Calculated properties

[DFT (PBEsol)] double perovskite MgPb2TeO6 [Fm-3m], +0.75% biaxial strain in the (001) plane: volume = 13 Å³ per atom [measured: unstrained MgPb2TeO6 (Fm-3m): volume = 12.72 Å³/atom (diffraction)]
[PET-OMAD-S (machine-learned potential)] LuLaRu6Si4 [P6/mmm], -3% biaxial strain in the (0001) plane: volume = 15 Å³ per atom
[EAM (force field)] sigma-Ta2Al, -1% uniaxial strain along [110]: volume = 18 Å³ per atom
[PBE+U] PdBi2MnO6 [C2/c]: volume = 13 Å³ per atom
[SevenNet-l3i5 (machine-learned potential)] KLaNb2O6 [P4/mmm]: volume = 14 Å³ per atom
[DFT (PBE)] RuIn3 [P42/mnm], +3% uniaxial strain along [110]: volume = 23 Å³ per atom
[PET-OMAD-S (machine-learned potential)] Cd3SeTe2 [P3m1]: volume = 32 Å³ per atom
[DFT (PBE)] TiN, +0.5% uniaxial strain along [110]: volume = 10 Å³ per atom [measured: unstrained TiN (Fm-3m): volume = 9.51 Å³/atom (diffraction)]
[SevenNet-l3i5 (machine-learned potential)] WMoN2 [P-3m1], +3.6% biaxial strain in the (0001) plane: volume = 11 Å³ per atom
[PET-OMAD-S (machine-learned potential)] Ba2Sb [I4/mmm]: volume = 41 Å³ per atom
[DFT (PBE)] Zn3SSe2 [P-3m1], at 3 GPa: volume = 18 Å³ per atom
[CHGNet 0.3.0 (machine-learned potential)] AuCuSn2 [P3m1], -3.6% biaxial strain in the (0001) plane: volume = 21 Å³ per atom
[PBE+U] Na6NiB4O10 [P-1]: volume = 13 Å³ per atom
[PBE+D3(BJ)] W3MoSe8 [Imm2], +0.8% biaxial strain in the (010) plane: volume = 20 Å³ per atom
[MS2] cubic GeS [Fm-3m], at 2.5 GPa: volume = 19 Å³ per atom [measured: GeS (Pnma) at ambient pressure: volume = 20.48 Å³/atom (diffraction)]
[DFT (PBEsol)] β-Li2BeSiO4, +0.75% uniaxial strain along [010]: volume = 9 Å³ per atom [measured: unstrained Li2BeSiO4 (Pc): volume = 8.88 Å³/atom (diffraction)]
[DFT (PBEsol)] GeSi9 [R3m], -0.8% uniaxial strain along [0001]: volume = 20 Å³ per atom
[CHGNet 0.3.0+D3(BJ) (machine-learned potential)] Sr2ZnMoO6 [Fm-3m], -2% uniaxial strain along [001]: volume = 13 Å³ per atom [measured: unstrained Sr2ZnMoO6 (I4/m): volume = 12.46 Å³/atom (diffraction)]
[TPSS] CaPbTe2 [P4/mmm], +2.4% biaxial strain in the (001) plane: volume = 35 Å³ per atom
[PET-OMat-S (machine-learned potential)] HfMnGe [P-62m]: volume = 16 Å³ per atom
[DFT (PBEsol)] AuPZr2O6 [P4/mmm]: volume = 13 Å³ per atom
[rev-vdW-DF2] AlBP2 [C2/m], at 8 GPa: volume = 14 Å³ per atom
[DFT-LDA] ZrS2 [P21/c]: volume = 19 Å³ per atom
[PET-OMat-S (machine-learned potential)] InAl2N2As [Imm2]: volume = 15 Å³ per atom